Task: estimate the r²SCAN result for a vanadium atom occupying a niobium lattice site in NbGe₂ (niobium digermanide) [No. 153] (1 in 9).
Answer: unit-cell edge length a 4.959 Å, lattice parameter c 6.754 Å, mean dopant-site bond length (CN = 10) 2.756 Å and volume change per atom -1.071 %

Q: What does PBEsol give for a gadolinium atom occupying a lanthanum lattice site (Gd_La) in La₂Cu₂O₅ [No. 55] (1 in 8)?
A: The unit-cell edge length a is 5.432 Å, the b-axis lattice constant is 10.35 Å, the lattice parameter c is 3.839 Å and the volume change per atom is -0.436 %.

Q: What does r²SCAN give for InGa₄BP₆ [No. 1]?
A: The unit-cell edge length a is 3.806 Å, the b-axis lattice constant is 6.619 Å and the lattice parameter c is 10.10 Å.

Task: estimate the r2SCAN+D3(BJ) result for Au substituting for Pt (site 3 of 3) in Pt3SnSeS7 [Cm] (8.33% Au).
Answer: unit-cell edge length a 22.47 Å, b-axis lattice constant 3.607 Å, lattice parameter c 6.209 Å, mean dopant-site bond length (CN = 6) 2.520 Å and volume change per atom 0.281 %

Task: estimate the r²SCAN result for a manganese atom occupying an osmium lattice site (Mn_Os) in alpha-osmium tetraphosphide (1 in 6).
Answer: unit-cell edge length a 4.690 Å, b-axis lattice constant 4.687 Å, lattice parameter c 7.119 Å, mean dopant-site bond length (CN = 6) 2.365 Å and volume change per atom -0.561 %

Q: What does r²SCAN give for a bismuth atom occupying a selenium lattice site (Bi_Se) in PbB₂Se₄ [No. 97] (1 in 16)?
A: The unit-cell edge length a is 7.591 Å, the lattice parameter c is 5.548 Å, the mean dopant-site bond length (CN = 2) is 2.383 Å and the volume change per atom is 2.170 %.

Task: estimate the r²SCAN result for a fluorine atom occupying an oxygen lattice site (F_O) in a sheet of NiO₂ (nickel(IV) oxide) (1 in 24).
Answer: unit-cell edge length a 2.782 Å, thickness d from the bottommost to the topmost atom 2.059 Å, mean dopant-site bond length (CN = 3) 1.975 Å and change in the in-plane area per atom 0.630 %

Q: What does r²SCAN give for ordered Cd₀.₂₅Zn₀.₇₅S₀.₆₂₅Te₀.₃₇₅ [No. 156]?
A: The unit-cell edge length a is 4.075 Å and the lattice parameter c is 26.98 Å.

Q: What does r²SCAN give for a silver atom occupying an iridium lattice site (Ag_Ir) in A15 Cr₃Ir (1 in 8)?
A: The unit-cell edge length a is 4.617 Å, the mean dopant-site bond length (CN = 12) is 2.635 Å and the volume change per atom is 0.773 %.

Task: estimate the r²SCAN result for BaIrGe [No. 198].
Answer: unit-cell edge length a 6.759 Å, mass per unit volume 8.652 g/cm³, avg. NN distance r_NN 2.634 Å and min. internuclear distance 2.424 Å

Q: What does r²SCAN give for a zinc atom occupying a palladium lattice site (Zn_Pd) (next to 7 Mg, 6 Pd and 1 Sn) in Mg₅Pd₆Sn [No. 10] (1 in 12)?
A: The unit-cell edge length a is 4.510 Å, the b-axis lattice constant is 6.384 Å, the lattice parameter c is 7.112 Å, the mean dopant-site bond length (CN = 14) is 2.953 Å and the volume change per atom is 0.769 %.

Task: estimate the r²SCAN result for a chlorine atom occupying a nitrogen lattice site (Cl_N) (next to 3 Hf and 3 Zr) in ordered Hf₀.₃₇₅Zr₀.₆₂₅N [No. 166] (1 in 16).
Answer: unit-cell edge length a 6.509 Å, lattice parameter c 16.06 Å, mean dopant-site bond length (CN = 6) 2.550 Å and volume change per atom 3.245 %

Task: estimate the r²SCAN result for a vanadium atom occupying a tin lattice site in Ag₂SnSe₃ [No. 8] (1 in 6).
Answer: unit-cell edge length a 7.416 Å, b-axis lattice constant 12.70 Å, lattice parameter c 6.991 Å, mean dopant-site bond length (CN = 4) 2.373 Å and volume change per atom -1.851 %

Q: What does r²SCAN give for a niobium atom occupying a molybdenum lattice site (Nb_Mo) in MoNi₂Si₃ [No. 160] (1 in 4)?
A: The unit-cell edge length a is 3.760 Å, the lattice parameter c is 20.17 Å, the mean dopant-site bond length (CN = 10) is 2.648 Å and the volume change per atom is 0.744 %.

Task: estimate the r²SCAN result for Ga substituting for Au in Pd2Au [I4/mmm] (1 in 9).
Answer: unit-cell edge length a 2.831 Å, lattice parameter c 11.71 Å, mean dopant-site bond length (CN = 12) 2.786 Å and volume change per atom -0.755 %

Task: estimate the r²SCAN result for a gallium atom occupying a silicon lattice site (Ga_Si) (site 2 of 3) in SiO₂ (silicon(IV) oxide) [No. 12] (1 in 12).
Answer: unit-cell edge length a 10.45 Å, b-axis lattice constant 15.21 Å, lattice parameter c 8.903 Å, mean dopant-site bond length (CN = 4) 1.805 Å and volume change per atom 0.477 %

Task: estimate the HSE06 result for ordered In₀.₅Ga₀.₅P [No. 65].
Answer: unit-cell edge length a 9.701 Å, b-axis lattice constant 9.839 Å, lattice parameter c 12.14 Å, mass per unit volume 4.240 g/cm³, avg. NN distance r_NN 2.417 Å and average nearest-neighbor distance around P (CN = 4) 2.467 Å

Q: What does r²SCAN give for RhCo₆Ni₂Al₃ [No. 69]?
A: The unit-cell edge length a is 4.903 Å, the b-axis lattice constant is 7.820 Å and the lattice parameter c is 14.72 Å.

Task: estimate the r²SCAN result for an iron atom occupying a platinum lattice site (Fe_Pt) in Ca₃PtZn₃ [No. 2] (1 in 4).
Answer: unit-cell edge length a 4.322 Å, b-axis lattice constant 5.774 Å, lattice parameter c 14.41 Å, mean dopant-site bond length (CN = 4) 2.542 Å and volume change per atom 0.155 %

Task: estimate the PBEsol result for CaHgBr₂ [No. 166].
Answer: unit-cell edge length a 4.150 Å, lattice parameter c 28.12 Å, mass per unit volume 4.756 g/cm³, avg. NN distance r_NN 3.133 Å and min. internuclear distance 2.869 Å

Q: What does PBEsol give for a lutetium atom occupying an indium lattice site (Lu_In) (11-fold site) in Ni₂In₃ [No. 164] (1 in 18)?
A: The unit-cell edge length a is 4.358 Å, the lattice parameter c is 5.318 Å, the mean dopant-site bond length (CN = 11) is 2.913 Å and the volume change per atom is 0.981 %.

Q: What does PBEsol give for a platinum atom occupying a nickel lattice site (Pt_Ni) (site 4 of 5) in Ru₂Co₃Ni₅ [No. 156] (20% Pt)?
A: The unit-cell edge length a is 2.583 Å, the lattice parameter c is 20.29 Å, the mean dopant-site bond length (CN = 12) is 2.643 Å and the volume change per atom is 4.913 %.

Q: What does r²SCAN give for a bismuth atom occupying a selenium lattice site (Bi_Se) in CdZn₂SSe₂ [No. 119] (1 in 10)?
A: The unit-cell edge length a is 4.030 Å, the lattice parameter c is 17.69 Å, the mean dopant-site bond length (CN = 4) is 2.726 Å and the volume change per atom is 2.013 %.

Task: estimate the r²SCAN result for a germanium atom occupying a selenium lattice site (Ge_Se) in B3 beryllium selenide (1 in 27).
Answer: unit-cell edge length a 5.168 Å, mean dopant-site bond length (CN = 4) 2.310 Å and volume change per atom 0.316 %

Q: What does r²SCAN give for a mercury atom occupying an aluminum lattice site (Hg_Al) in ordered In₀.₅Ga₀.₂₅Al₀.₂₅P [No. 121] (1 in 4)?
A: The unit-cell edge length a is 5.672 Å, the lattice parameter c is 11.52 Å, the mean dopant-site bond length (CN = 4) is 2.536 Å and the volume change per atom is 1.222 %.

Task: estimate the r²SCAN result for a scandium atom occupying a strontium lattice site (Sc_Sr) (site 3 of 4) in ordered Sr₀.₇Ca₀.₃ [No. 12] (2.86% Sc).
Answer: unit-cell edge length a 21.27 Å, b-axis lattice constant 5.916 Å, lattice parameter c 8.353 Å, mean dopant-site bond length (CN = 12) 4.028 Å and volume change per atom -1.702 %

Task: estimate the HSE06 result for SnGeBi₂Se₅ [No. 8].
Answer: unit-cell edge length a 13.38 Å, b-axis lattice constant 5.855 Å, lattice parameter c 9.414 Å, mass per unit volume 6.296 g/cm³, avg. NN distance r_NN 2.688 Å and β (conventional cell) 134.1 degrees

Task: estimate the PBEsol result for NbS (niobium(II) sulfide) [No. 156].
Answer: unit-cell edge length a 3.264 Å and lattice parameter c 3.287 Å

Q: What does PBEsol give for NaNbO₃ (sodium metaniobate) [No. 161]?
A: The unit-cell edge length a is 5.489 Å and the lattice parameter c is 13.72 Å.
In experiments on it, a = 5.481, c = 13.685 Å (12 K, neutron powder diffraction).

Q: What does r²SCAN give for La substituting for Sr in Sr2CaZn3Sn4 [C222] (1 in 6)?
A: The unit-cell edge length a is 6.662 Å, the b-axis lattice constant is 6.680 Å, the lattice parameter c is 11.93 Å, the mean dopant-site bond length (CN = 16) is 3.684 Å and the volume change per atom is -0.619 %.

Q: What does r²SCAN give for ordered Ga₃.₅Al₀.₅N₃P [No. 156]?
A: The unit-cell edge length a is 3.326 Å and the lattice parameter c is 22.08 Å.

Q: What does r²SCAN give for an oxygen atom occupying a chlorine lattice site (O_Cl) (site 1 of 2) in Cs₄AuHCl₂ [No. 10] (1 in 8)?
A: The unit-cell edge length a is 8.504 Å, the b-axis lattice constant is 4.872 Å, the lattice parameter c is 8.557 Å, the mean dopant-site bond length (CN = 6) is 3.279 Å and the volume change per atom is -1.680 %.